Calculated properties

DFT (LDA) gives trigonal AlGeP (P3m1, trigonal) (remark: doubtful: it includes the strain energy of another functional's geometry) a formation energy from the elements of -0.35 eV per atom.

PET-OMAD-S (machine-learned potential) predicts that monoclinic ordered Sr<sub>0.75</sub>Ca<sub>0.25</sub>Hg<sub>2</sub> (Cm, monoclinic) has a formation energy from the elements of -0.56 eV per atom.

hybrid DFT (HSE06) predicts that hexagonal Y<sub>2</sub>Cu<sub>2</sub>Te (P-6m2, hexagonal) has a formation energy from the elements of -0.78 eV per atom.

DFT-PBEsol predicts that monoclinic Ba<sub>4</sub>Tl<sub>3</sub>InBi<sub>4</sub> (Cm, monoclinic) has a formation energy from the elements of -0.61 eV per atom.

DFT-PBEsol gives monoclinic SnHf<sub>4</sub>O<sub>9</sub> (C2, monoclinic) a formation energy from the elements of -3.02 eV per atom.

OFR2 gives cubic Sr<sub>2</sub>ZrAlO<sub>6</sub> (Fm-3m, cubic) a formation energy from the elements of -3.05 eV per atom.

hybrid DFT (HSE06) gives hexagonal Ti<sub>5</sub>AlC<sub>2</sub> (P-6m2, hexagonal) (remark: doubtful: it includes the strain energy of another functional's geometry) a formation energy from the elements of -0.70 eV per atom.

SevenNet-l3i5 (machine-learned potential) gives tetragonal YOF (P4/nmm, tetragonal) a formation energy from the elements of -3.86 eV per atom. In the lab, YOF (R-3m) shows a formation enthalpy of -1235 kJ/mol (powder, 298 K, oxide melt drop solution calorimetry).

hybrid DFT (HSE06) gives hexagonal AgCu (P6<sub>3</sub>/mmc, hexagonal) (remark: doubtful: it includes the strain energy of another functional's geometry) a formation energy from the elements of 0.35 eV per atom.

MACE-MPA-0 (machine-learned potential) predicts that BaAg2GaS4 (I-42m) has a formation energy from the elements of -0.81 eV per atom.

mBEEF gives Sc6Sn2N (Fm-3m) a formation energy from the elements of -0.86 eV per atom.

PET-MAD-S 1.6 (machine-learned potential) gives tetragonal LaPd<sub>4</sub>In<sub>2</sub> (I4/mmm, tetragonal) a formation energy from the elements of -0.75 eV per atom.

PET-MAD-S 1.6 (machine-learned potential) gives Ti2ZnIn (P4/mmm) a formation energy from the elements of -0.24 eV per atom.

DFT-PBEsol predicts that Ag2ZnPbSe4 (I-4) has a formation energy from the elements of -0.23 eV per atom.

AM05 gives In2Ga3As2Sb3 (R3m) (remark: doubtful: it includes the strain energy of another functional's geometry) a formation energy from the elements of -0.14 eV per atom.

AM05 predicts that tetragonal Zr<sub>2</sub>AuAg (P4mm, tetragonal) has a formation energy from the elements of -0.36 eV per atom.